First-principles data

When hexagonal CaZnGe [P6_3/mmc] is calculated with SevenNet-0 (machine-learned potential), the V/N is 22.1 Å3/atom. Experiment gives unstrained ZnS (15-layer polytype, R3m) a volume of 19.85 Å³/atom (diffraction). We ran PET-OMAD-S (machine-learned potential) on 15R-zinc sulfide (-0.8% biaxial strain in the (0001) plane) and found that its V/N is 19.0 Å3/atom. When monoclinic TiPt2S3Se3 [Cm] (-0.75% biaxial strain in the (001) plane) is calculated with r2SCAN+D3(BJ)-ATM, the V/N is 20.7 Å3/atom. We ran r2SCAN+rVV10 on rhombohedral Na3MnH6 [R-3] and found that its V/N is 10.5 Å3/atom. Measurements on unstrained YPb2 (Cmcm) find a volume of 27.77 Å³/atom (diffraction). When orthorhombic YPb2 [Cmcm] (+1.5% biaxial strain in the (100) plane) is calculated with r²SCAN, the V/N is 29.0 Å3/atom. When triclinic CuNbVO6 [P1] is calculated with PBEsol, the V/N is 13.3 Å3/atom. When hexagonal Ti6ZnTe2 [P-62m] is calculated with SCAN, the V/N is 17.7 Å3/atom. We ran SCAN+rVV10 on monoclinic GaAl3PAs3 [Cm] and found that its V/N is 22.1 Å3/atom. When HfZrS3Te [Cm] (+0.75% biaxial strain in the (100) plane) is calculated with vdW-DF2, the V/N is 28.1 Å3/atom. We ran MACE-MPA-0 (machine-learned potential) on triclinic Cs2Ag2HfSe3S [P1] and found that its V/N is 32.7 Å3/atom. Experiment gives unstrained TaCr2 (P63/mmc) a volume of 14.11 Å³/atom (diffraction). When TaCr2 [Fd-3m] (+2.25% biaxial strain in the (111) plane) is calculated with r²SCAN, the V/N is 13.9 Å3/atom. We ran PET-OMAD-S (machine-learned potential) on Rb2YScSe4 [P2/m] and found that its V/N is 28.2 Å3/atom. When LaScO2 [R-3m] (at 12 GPa) is calculated with r²SCAN, the V/N is 17.8 Å3/atom. We ran BEEF-vdW on Zr2InN MAX phase (+1.5% uniaxial strain along [0001]) and found that its V/N is 17.9 Å3/atom. When tetragonal WNi2Al [P4/mmm] is calculated with LDA, the V/N is 12.0 Å3/atom. We ran PET-OMat-S (machine-learned potential) on tetragonal Ag2CuSbS4 [I-42m] and found that its V/N is 22.9 Å3/atom.